{"formula": "Ga2NP", "sg": "P3m1", "case": "at 10 GPa", "xc": "PBE+D3(BJ)", "volume per atom [Å³ per atom]": 15}
{"formula": "manganese gold gallium carbide (Mn6AuGaC2)", "sg": "P4/mmm", "case": "+0.5% biaxial strain in the (100) plane", "xc": "SevenNet-l3i5 (machine-learned potential)", "volume per atom [Å³ per atom]": 12}
{"formula": "intermetallic TaMoIrCo5", "sg": "Amm2", "case": "+1% biaxial strain in the (001) plane", "xc": "SevenNet-0 (machine-learned potential)", "volume per atom [Å³ per atom]": 12}
{"formula": "sodium gadolinium oxide (NaGdO2)", "sg": "I4_1/amd", "xc": "PBE", "volume per atom [Å³ per atom]": 15, "experiment": "volume = 14.28 Å³/atom (diffraction)"}
{"formula": "hexagonal lanthanum(III) chloride", "xc": "PBE", "volume per atom [Å³ per atom]": 27}
{"formula": "HfTa3NbC5", "sg": "Imm2", "case": "+1.5% biaxial strain in the (001) plane", "xc": "PBE", "volume per atom [Å³ per atom]": 12}
{"formula": "ordered MnS0.5Te0.5", "sg": "R-3m", "xc": "MACE-MPA-0 (machine-learned potential)", "volume per atom [Å³ per atom]": 20}
{"formula": "hafnium zirconium tantalum silicide (HfZr2TaSi4)", "sg": "Pmmm", "case": "at 1.5 GPa", "xc": "PBE", "volume per atom [Å³ per atom]": 17}
{"formula": "HfZr2SiO8", "sg": "P-42m", "case": "at 7.5 GPa", "xc": "PBEsol", "volume per atom [Å³ per atom]": 10}
{"formula": "ZrGeO4 (zirconium orthogermanate)", "sg": "Pmn2_1", "xc": "rigid-ion Morse (force field)", "volume per atom [Å³ per atom]": 11, "experiment": "ZrGeO4 (I41/a): volume = 10.41 Å³/atom (diffraction)"}
{"formula": "calcium cadmium germanide (CaCdGe)", "sg": "P-62m", "xc": "LDA", "volume per atom [Å³ per atom]": 21}
{"formula": "SrLaGaO4 (strontium lanthanum gallate)", "sg": "I4mm", "case": "+0.5% biaxial strain in the (110) plane", "xc": "PET-OMat-S (machine-learned potential)", "volume per atom [Å³ per atom]": 14}
{"formula": "antiperovskite Ca3PbO", "xc": "PBE+D3", "volume per atom [Å³ per atom]": 23, "experiment": "volume = 22.77 Å³/atom (diffraction)"}
{"formula": "rock-salt germanium monotelluride", "sg": "Fm-3m", "case": "at 2 GPa", "xc": "MACE-MPA-0 (machine-learned potential)", "volume per atom [Å³ per atom]": 26, "experiment": "GeTe (Fm-3m) at ambient pressure: volume = 27.16 Å³/atom (diffraction)"}
{"formula": "cubic perovskite potassium tantalum oxide", "case": "-3% uniaxial strain along [111]", "xc": "rVV10", "volume per atom [Å³ per atom]": 13, "experiment": "unstrained KTaO3 (Pm-3m): volume = 12.69 Å³/atom (298 K, diffraction)"}
{"formula": "orthorhombic molybdenum digermanide", "xc": "r²SCAN", "volume per atom [Å³ per atom]": 16, "experiment": "volume = 15.65 Å³/atom (diffraction)"}
{"formula": "BiNbO4 (bismuth orthoniobate)", "sg": "Cmmm", "xc": "r²SCAN", "volume per atom [Å³ per atom]": 14, "experiment": "BiNbO4 (P-1): volume = 13.55 Å³/atom (diffraction)"}
{"formula": "LiBaLaTeO6", "sg": "F-43m", "xc": "PBE", "volume per atom [Å³ per atom]": 13}
{"formula": "hafnium nickel silicide (HfNiSi2)", "sg": "Pmm2", "xc": "PBEsol", "volume per atom [Å³ per atom]": 14}
{"formula": "Mo6PbS8 Chevrel phase", "case": "-1.5% biaxial strain in the (0001) plane", "xc": "SevenNet-0 (machine-learned potential)", "volume per atom [Å³ per atom]": 19, "experiment": "unstrained Mo6PbS8 (R-3): volume = 18.63 Å³/atom (diffraction)"}
{"formula": "InB5As6", "sg": "Amm2", "xc": "rev-vdW-DF2", "volume per atom [Å³ per atom]": 20}
{"formula": "TiO2", "sg": "C2/c", "xc": "r²SCAN", "volume per atom [Å³ per atom]": 16, "experiment": "TiO2 (P42/mnm): volume = 10.40 Å³/atom (diffraction)"}
{"formula": "ordered Sn0.25Ge0.125Si0.625", "sg": "Cmm2", "xc": "GFN1-xTB (tight binding)", "volume per atom [Å³ per atom]": 24}
{"formula": "Li2MnS2O8", "sg": "P2_1/c", "xc": "PBE+U", "volume per atom [Å³ per atom]": 13, "experiment": "volume = 12.13 Å³/atom (298 K, diffraction)"}